Computed values

ordered AlP0.5As0.5 (#166), in the unit cell of Ga2PAs / N12-SX / calculated energy band gap: 0.87 eV
PbGe2 (#164), in the unit cell of SnGe2 / HSE06 / calculated energy band gap: 0.00 eV
Li2SrS2 (#164) / GW (G0W0 from r²SCAN) / calculated energy band gap: 5.13 eV
Heusler LiAg2In / HISS / calculated energy band gap: 0.00 eV
dolomite CaMgC2O6 (R-3) / HSE06 / calculated energy band gap: 7.23 eV
delafossite AgAlO2 (#166) / mTASK / calculated energy band gap: 2.31 eV [experiment: band gap 3.2 eV (3-layer polytype, powder, diffuse reflectance)]
10H-SiC (#156), -0.5% axial strain in the [0001] direction / PBE0-1/3 / calculated energy band gap: 4.23 eV [experiment: unstrained SiC (8-layer polytype, P63mc): band gap 2.8 eV (optical)]
cubic Mg2Si / HSE06 / calculated energy band gap: 0.58 eV [experiment: band gap 0.77 eV (extrapolated to 0 K)]
Au2InAlS2Se2 (C2), -2% biaxial strain in the (010) plane / GLLB-SC / calculated energy band gap: 2.86 eV
ZrMoN (#129), -0.5% axial strain in the [110] direction / r2SCAN / calculated energy band gap: 0.00 eV
CaAl2C2 (P-3m1) / r2SCAN / calculated energy band gap: 1.13 eV
ordered In0.8Al0.2P0.2As0.8 (#44), +2% axial strain in the [100] direction / HSE06 / calculated energy band gap: 0.87 eV
In4N2PAs (#82), (001) biaxial strain, ε_∥ = +3%, ε_⊥ = 0 / r2SCAN / calculated energy band gap: 0.00 eV
La3Tl3S3TeSe2 (#8), strained +5.4% in shear between [100] and [010] / HSE06 / calculated energy band gap: 2.39 eV
ordered HgSn0.5Si0.5As2 (#82), biaxial ε_∥ = +1%, (001) plane / r2SCAN / calculated energy band gap: 0.00 eV
Y2SSe2 (Immm), on the lattice of Sc2SSe2 / M06-SX / calculated energy band gap: 1.35 eV